DFT results

r2SCAN+D3(BJ) predicts that orthorhombic CuGeO3 (Pmma) (+0.5% (001) biaxial strain) (remark: not the ground state) has a volume of 11.8 Å³ per atom. As measured, unstrained CuGeO3 (Pmma) has a volume of 11.98 Å³/atom (diffraction).

DFT (r2SCAN) predicts that tetragonal DyPtSi3 (I4mm) has a volume of 17.4 Å³ per atom.

r2SCAN+D3(BJ) predicts that monoclinic RbNaMgO2 (C2/c) has a volume of 15.5 Å³ per atom.

hybrid DFT (HSE06) gives CuGa3As2Te2 (P-4m2) a volume of 25.2 Å³ per atom.

DFT (PBEsol) gives Mo2RuNi (P4/mmm) a volume of 13.5 Å³ per atom.

HISS predicts that tetragonal Ba2Mn3As2O2 (I-4m2) has a volume of 20.3 Å³ per atom.

DFT (r2SCAN) gives orthorhombic Fr4Au4Se3S (Imm2) a volume of 38.0 Å³ per atom.

hybrid DFT (HSE06) gives cubic Rb2LiLuF6 (Fm-3m) a volume of 15.7 Å³ per atom.

r2SCANh gives CdHgZn4S6 (P3m1) a volume of 21.5 Å³ per atom.

optB88-vdW gives trigonal Ca2SCl2 (P-3m1) a volume of 25.4 Å³ per atom.

OFR2 predicts that hexagonal LaAuO2 (P6_3/mmc) has a volume of 19.0 Å³ per atom.

MS0 predicts that monoclinic NaGaAs (C2/m) has a volume of 23.2 Å³ per atom.

DFT (PBEsol) gives monoclinic SrH4O2BrCl (Cm) (remark: doubtful) a volume of 17.8 Å³ per atom.

DFT (LDA) predicts that calcite (CaCO3) (+2.25% (10-10) biaxial strain) has a volume of 11.9 Å³ per atom. Experiment gives unstrained CaCO3 (R-3c) a volume of 12.27 Å³/atom (diffraction).

DFT (r2SCAN) gives hexagonal Ni2PdSn (P6_3/mmc) a volume of 14.4 Å³ per atom.

PET-MAD-S 1.6+D3(BJ) (machine-learned potential) gives LiCd2InSe4 (I-42m) a volume of 27.0 Å³ per atom.